DFT results

We ran DFT-PBEsol on Hg2SiTe4 (I-42m) and found that its lowest ω_opt(Γ) (< 0 if imaginary) is 35.55 1/cm.

When CrCuTe4 (P2/m, #10) is calculated with MACE-MPA-0 (machine-learned potential), the lowest ω_opt(Γ) (< 0 if imaginary) is 46.88 1/cm.

We ran DFT-r2SCAN on CdSb-type ZnAs (at 8 GPa) and found that its lowest ω_opt(Γ) (< 0 if imaginary) is 52.93 1/cm, its Tr(κL)/3 at room temperature is 4.785 W m⁻¹ K⁻¹ and its mean κ_lat of the monoisotopic crystal at room temperature is 4.818 W m⁻¹ K⁻¹. Measurements on ZnAs (Pbca) at ambient pressure find a thermal conductivity of 2 W/(m K) (295 K, total conductivity measured at 2-400 K).

We ran DFT-PBEsol on Mg4CuGa (I422) (+3% biaxial strain in the (100) plane) and found that its lowest ω_opt(Γ) (< 0 if imaginary) is 100.2 1/cm.

We ran DFT-r2SCAN on orthorhombic Cu2GeSe3 and found that its lowest ω_opt(Γ) (< 0 if imaginary) is 53.02 1/cm, its Tr(κL)/3 at room temperature is 5.541 W m⁻¹ K⁻¹ and its mean κ_lat of the monoisotopic crystal at room temperature is 5.597 W m⁻¹ K⁻¹. In experiments on Cu2GeSe3 (Imm2), the thermal conductivity is 2.4 W/(m K) (polycrystal, 298 K).

When HgBe4Se4Te (Imm2) is calculated with DFT-r2SCAN, the lowest ω_opt(Γ) (< 0 if imaginary) is 26.05 1/cm.

We ran PET-MAD-S 1.6 (machine-learned potential) on La3ZnSn2 (P4/mmm, #123) and found that its lowest ω_opt(Γ) (< 0 if imaginary) is 42.91 1/cm.

We ran DFT-r2SCAN on La2Ag3AuSi4 (C222) (at 1.5 GPa) and found that its lowest ω_opt(Γ) (< 0 if imaginary) is 73.51 1/cm.

When Mg3Pd3In (R-3m) is calculated with PET-OMat-S (machine-learned potential), the lowest ω_opt(Γ) (< 0 if imaginary) is 45.04 1/cm.

When hcp Au (P63/mmc, #194) (-0.5% uniaxial strain along [11-20]) is calculated with SevenNet-0 (machine-learned potential), the lowest ω_opt(Γ) (< 0 if imaginary) is 34.15 1/cm.

When Gd3AlC (Pm-3m) is calculated with SevenNet-0 (machine-learned potential), the lowest ω_opt(Γ) (< 0 if imaginary) is 58.93 1/cm.

When Rb2CdF2Cl2 (I4/mmm, #139) is calculated with r²SCAN+D3(BJ), the lowest ω_opt(Γ) (< 0 if imaginary) is 56.58 1/cm, the ε∞ (isotropic average) is 2.531, the n∞ (orientational average) is 1.591 and the birefringence n∥ − n⊥ relative to the optic axis is 0.050.

We ran DFT-PBEsol on CsLiSe (P4/nmm, #129) and found that its lowest ω_opt(Γ) (< 0 if imaginary) is 55.60 1/cm, its Tr(κL)/3 at room temperature is 1.323 W m⁻¹ K⁻¹, its phonon thermal conductivity κph in the plane normal to c at room temperature is 1.609 W m⁻¹ K⁻¹, its lattice thermal conductivity κL along c at room temperature is 0.752 W m⁻¹ K⁻¹, its mean κ_lat of the monoisotopic crystal at room temperature is 1.342 W m⁻¹ K⁻¹ and its ε∞ (isotropic average) is 4.602.

When Hf2ZrTiO8 (Cmm2, #35) (-2.4% biaxial strain in the (001) plane) is calculated with DFT-PBEsol, the lowest ω_opt(Γ) (< 0 if imaginary) is 49.87 1/cm, the ε∞ (isotropic average) is 5.612 and the n∞ (orientational average) is 2.369.

When Ca2CuO3 (Immm, #71) (+0.5% uniaxial strain along [001]) is calculated with DFT-PBEsol, the lowest ω_opt(Γ) (< 0 if imaginary) is 162.1 1/cm.

We ran r²SCAN+D3(BJ) on C2FNO (P-1, #2) and found that its lowest ω_opt(Γ) (< 0 if imaginary) is 49.94 1/cm.

When Ba2BiTaO6 (C2/m) (+3% biaxial strain in the (100) plane) is calculated with DFT-r2SCAN, the lowest ω_opt(Γ) (< 0 if imaginary) is -108.0 1/cm, the ε∞ (isotropic average) is 5.180 and the n∞ (orientational average) is 2.276.

We ran r²SCAN+D3(BJ) on TiAs2O6H2 (P-3, #147) (on the lattice of TiAs2O6F2) and found that its lowest ω_opt(Γ) (< 0 if imaginary) is 98.05 1/cm.

We ran DFT-PBEsol on SrZrF6 (Cmme) and found that its lowest ω_opt(Γ) (< 0 if imaginary) is 23.79 1/cm, its ε∞ (isotropic average) is 2.541 and its n∞ (orientational average) is 1.594.

When Hf2Ti2Al3 (P6/mmm, #191) is calculated with DFT-PBEsol, the lowest ω_opt(Γ) (< 0 if imaginary) is 101.6 1/cm, the basal-plane ρe-ph at room temperature is 43.66 μΩ cm, the 300 K lattice-scattering resistivity along c is 14.96 μΩ cm, the e-ph coupling constant is 0.255 and the electronic mean free path at room temperature is 7.723 nm.

When PtSSe (R-3m, #166) (+5.4% shear strain between [1-100] and [0001]) is calculated with r²SCAN+D3(BJ), the lowest ω_opt(Γ) (< 0 if imaginary) is 28.36 1/cm.

We ran DFT-PBEsol on Hg2Zn2S3Se (R3m) and found that its lowest ω_opt(Γ) (< 0 if imaginary) is 22.07 1/cm, its Tr(κL)/3 at room temperature is 1.584 W m⁻¹ K⁻¹, its phonon thermal conductivity κph in the plane normal to c at room temperature is 1.992 W m⁻¹ K⁻¹ and its mean κ_lat of the monoisotopic crystal at room temperature is 1.611 W m⁻¹ K⁻¹.

We ran DFT-r2SCAN on wurtzite-stannite Cu2CdSiS4 and found that its lowest ω_opt(Γ) (< 0 if imaginary) is 51.51 1/cm, its ε∞ (isotropic average) is 6.728 and its n∞ (orientational average) is 2.594.

When Mg2GaPN4 (Pmn21, #31) (-0.8% biaxial strain in the (001) plane) is calculated with DFT-PBEsol, the lowest ω_opt(Γ) (< 0 if imaginary) is 148.7 1/cm, the ε∞ (isotropic average) is 4.699 and the n∞ (orientational average) is 2.168.